| Formula | Space group | Case | Method | Remark | Result | lab value |
|---|---|---|---|---|---|---|
| ScInGa2O6 | P-3m1 | (10-10)-oriented surface, 8.6 Å film | GGA-PBE | - | calculated smallest direct gap 1.932 eV | - |
| 15R-silicon carbide | - | P-for-Si substitution (site 3 of 5), 1 in 20 | HSE | doubtful | net spin moment of the cell 0.250 μB; largest spin moment on one atom 0.009 μB | - |
| CdHgSe2 | Pmn2_1 | (100)-oriented surface, 11.0 Å film | GGA-PBE | - | mean distance to the nearest neighbour 2.645 Å; distance between the film's outermost nuclei 9.145 Å; shortest distance between two atoms 2.588 Å | - |
| RbTi2CP | P4mm | - | PET-OMat-S (machine-learned potential) | - | bulk modulus 48 GPa | - |
| SnGeSi | Pmm2 | In-for-Sn substitution (site 3 of 4), 25% In | r²SCAN | - | lattice constant a 4.039 Å; lattice constant b 4.139 Å; lattice constant c 18.28 Å; mean distance from the doped site to its 4 nearest neighbours 2.755 Å; change in volume per atom -0.307 % | - |
| B1 calcium oxide | - | (001)-oriented surface, 14.2 Å film | PBE+D4 | - | electron affinity 1.08 eV | CaO (Fm-3m): electron affinity 0.8 eV (approximate) |
| CsK3I2Br2 | I4/mmm | - | vdW-DF | - | mean electron mass 0.37 m_e | - |
| Mg2AsH | P4/mmm | Te-for-As substitution, 1 in 8 | PET-OMat-S (machine-learned potential) | - | substitution energy 0.38 eV | - |
| tetragonal BaO2 | I4/mmm | (110) surface, 13.3 Å film | GGA-PBEsol | - | ionization energy 3.22 eV | - |
| AgIn | P3m1 | (11-20) surface, 6.5 Å film | GGA-PBE | - | mean distance to the nearest neighbour 2.877 Å; distance between the film's outermost nuclei 5.202 Å; shortest distance between two atoms 2.838 Å | - |
| MnP-type nickel monosilicide | Pnma | (001)-oriented surface, 11.3 Å film | LDA | - | density of states within about 0.2 eV of the Fermi level 0.406 states/eV per atom | - |
| anti-CdI2-type silver subfluoride | - | (11-20)-oriented surface, 7.4 Å film | r²SCAN | - | mean distance to the nearest neighbour 2.428 Å; distance between the film's outermost nuclei 6.100 Å; shortest distance between two atoms 2.411 Å | - |
| ScV4N5 | P4/mmm | neutral N vacancy (4-fold site), 30-atom cell | r²SCAN | - | density of states within about 0.4 eV of the Fermi level 0.379 states/eV per atom; spin polarisation near the Fermi level -14.64 %; net spin moment of the cell 1.161 μB; largest spin moment on one atom 0.341 μB | - |
| TiHfCN | R3m | (11-20) surface, 7.8 Å film | r²SCAN | - | surface energy 3.29 J/m2 | - |
| GeBiSbTe4 | R3m | - | rev-vdW-DF2 | - | energy of formation -0.15 eV/atom | - |
| Cs3KCl4 | Pm-3m | - | rSCAN | doubtful: it includes the strain energy of another functional's geometry | energy of mixing from KCl and CsCl in the Fm-3m structure 30.32 meV/atom | - |
| PtSSe | P2_1/m | - | PBE+rVV10L | doubtful | density of states within about 0.2 eV of the Fermi level 0.161 states/eV per atom | - |
| matlockite (PbFCl) | P4/nmm | In substituting for Pb, under -1.5% of biaxial strain in the (001) plane, 12.5% In | GGA-PBE | - | lattice constant a 4.081 Å; lattice constant c 7.525 Å; mean distance from the doped site to its 4 nearest neighbours 2.346 Å; change in volume per atom -0.439 % | - |
| Ti9Se2 | Pbam | (010) surface, 23.0 Å film | GGA-PBEsol | - | work function 3.92 eV | - |
| PbSiC2 | R3m | (11-20)-oriented surface, 8.5 Å film | r2SCAN+D3(BJ) | - | work function 4.57 eV | - |
| TiWCr2C2 | P4mm | - | GGA-PBEsol | - | bulk modulus 291 GPa | - |
| NiAu | R-3m | neutral Ni vacancy, 32-atom cell, Au-rich | MACE-MPA-0 (machine-learned potential) | - | defect formation energy 0.85 eV | - |
| CeAl2 (cerium dialuminide) | Fd-3m | neutral Al vacancy, 24-atom cell, Ce-rich | MACE-MPA-0 (machine-learned potential) | - | defect formation energy 1.12 eV | - |
| LiFeP | P4/nmm | (100)-oriented surface, 9.1 Å film | GGA-PBE | doubtful | work function 4.23 eV | - |
| Sc3InN4 | Pmmm | neutral N vacancy (site 1 of 3), 32-atom cell, from the pure elements | r²SCAN | - | defect formation energy 4.50 eV | - |
| Y6Sc6In3SiN14 | Cm | - | GGA-PBEsol | - | lattice constant a 5.825 Å; lattice constant b 10.09 Å; lattice constant c 13.64 Å | - |
| Hg2ZnTe3 | P1 | Bi-for-Te substitution (site 3 of 6), 1 in 12 | r²SCAN | - | substitution energy 1.50 eV | - |
| TiGe2 (titanium digermanide) | - | (001)-cut slab, about 11 Å thick | GGA-PBE | - | work function 4.03 eV | - |
| IrO2 (iridium oxide) | P4_2/mnm | (100)-oriented surface, 9.0 Å film | GGA-PBEsol | - | density of states within about 0.2 eV of the Fermi level 0.719 states/eV per atom | - |
| chalcopyrite AgAlS2 | I-42d | - | HSE03 | - | calculated band gap 2.88 eV | band gap 3.13 eV (single crystal, room-temperature gap) |
| SnGeSi2O8 | P1 | Al-for-Si substitution (site 2 of 2), 1 in 4 | GGA-PBEsol | - | net spin moment of the cell 1 μB; largest spin moment on one atom 0.221 μB | - |
| NiAl5 | C2/m | (100)-oriented surface, 20.0 Å film | GGA-PBE | - | mean distance to the nearest neighbour 2.619 Å; distance between the film's outermost nuclei 18.17 Å; shortest distance between two atoms 2.534 Å | - |